Computed values

Y3UOs4 (Im-3m)
functional: DFT-r2SCAN
mass density: 13.44 g/cc
E_compound − E_competing phases: 237 meV per atom
cohesive energy (E_coh): 6.41 eV/atom
DOS at the Fermi level: 0.62 per eV per atom

K3Sb2N2O6F7 (C2/m)
functional: r²SCANh
V/N: 14.9 Å³ per atom
lab value: volume 15.31 Å³/atom (diffraction)

BeFe2Si (P4/nmm)
functional: DFT-r2SCAN
formation enthalpy: -0.18 eV/atom

Al2CrS4 (I4/m)
functional: r²SCAN+rVV10
mass density: 2.63 g/cc
E_compound − E_competing phases: 59 meV per atom
cohesive energy (E_coh): 4.46 eV/atom
lab value: Al2CrS4 (spinel, Fd-3m): density 3.18 g/cm³ (X-ray density)

BiY4O4Cl (C2/m)
functional: r²SCAN+rVV10
calculated band gap: 0.00 eV

CuInP2Se6 (P31c)
functional: DFT-PBE
magnetic moment: 0.00 μ_B/atom

Rh3W (P63/mmc)
functional: DFT-PBE
V/N: 14.3 Å³ per atom
lab value: volume 14.00 Å³/atom (diffraction)

CsFe2F7 (Pmma)
functional: r²SCAN+U
calculated Eg^dir: 3.91 eV